* Ga₄NP₂Sb (P3m1), -2% [11̄00] uniaxial strain: HISS calculated bandgap energy 0.0 eV
* CaTl₂Te₄ (Cccm): TASK calculated bandgap energy 0.3 eV
* Rh₃AgGa₂ (P4/mmm): r²SCAN+SOC calculated bandgap energy 0.0 eV
* Ni₂AgGe (P4/mmm): HSE (remark: doubtful: it relaxed to a cell whose proportions differ from the given one's by over 8%) calculated bandgap energy 0.0 eV
* Cu₂HgSiS₄ (I4̄2m): HSE calculated bandgap energy 1.7 eV
* MgTe (R-3m), -3% uniaxial strain along [11-20], other dimensions held: r²SCAN+D3(BJ) calculated bandgap energy 2.5 eV [experimental value: unstrained MgTe (phase not stated): band gap 3.6 eV]
* ordered Hf₀.₅Zr₁.₅PtN (P3m1): GGA-PBEsol calculated bandgap energy 0.0 eV
* MgSc2Ta (Cmmm): HSE calculated bandgap energy 0.0 eV
* V2O5 (P-1), at 3 GPa: r²SCAN calculated bandgap energy 1.8 eV [experimental value: V2O5 (orthorhombic alpha-V2O5, Pmmn) at ambient pressure: optical gap 2.47 eV (powder, UV-Vis absorption)]
* α-tin monosulfide (Pnma), -2.25% equibiaxial strain in (001), other strain components zero: CAM-B3LYP calculated bandgap energy 3.5 eV [experimental value: unstrained SnS (orthorhombic (GeS-type, Pnma)): band gap 1.16 eV (single crystal, 20 K, x-polarised optical absorption)]
* NiIn₂ (Fm3̄m), +1% equibiaxial strain in (001): PBEsol+DMFT calculated bandgap energy 0.0 eV
* ordered Hf₀.₅Ti₁.₅Zr₂N (Fmmm): HSE12 calculated bandgap energy 0.0 eV